DFT results

formula; space group; system; functional; mean atomic volume [A^3/atom]; measured
β-molybdenum digermanide; -; -; WC; 15.1; MoGe2 (Pnma): volume = 15.65 Å³/atom (diffraction)
Hg₄SSe₂Te; P4̄m2, no. 115; -; Stillinger-Weber (force field); 28.6; -
CaMgSe₂; P4/mmm, no. 123; -; PBEsol; 22.9; -
MgScCu₄; F4̄3m, no. 216; under uniaxial strain of +1% in the [111] direction; r2SCAN; 14.4; -